{"formula": "Cu3KS2", "sg": "C2/m", "experimental value": "band gap = 1.46 eV (powder, UV-vis absorption)", "xc": "B3LYP", "remark": "it relaxed far from the starting structure", "computed band gap [eV]": 1.8}